DFT results

Formula & Symmetry & System & Functional & Volume [Å³ per atom] & experiment \\
\hline
ZnO & I4/m & - & DFT (PBEsol) & 14 & ZnO (P63mc): volume = 11.90 Å³/atom (298 K, diffraction) \\
SrHOI & P63mc & - & r2SCAN meta-GGA & 23 & - \\
MgRuIrGe & F$\bar{4}$3m & - & DFT (PBEsol) & 14 & - \\
Pd$_3$MgIn$_2$ & P$\bar{3}$m1 & - & r2SCAN meta-GGA & 17 & - \\
LaLuZrGa$_2$ & I$\bar{4}$m2 & at 2 GPa & AM05 & 23 & - \\
InAl$_4$SbAs$_4$ & R3m & -0.5% biaxial strain in the (11-20) plane & HSEsol+SOC & 25 & - \\
BaSrSb2O4Cl2 & Amm2 & - & r²SCAN+rVV10 & 20 & - \\
CoPd3Si8 & Cmmm & - & SOGGA & 15 & - \\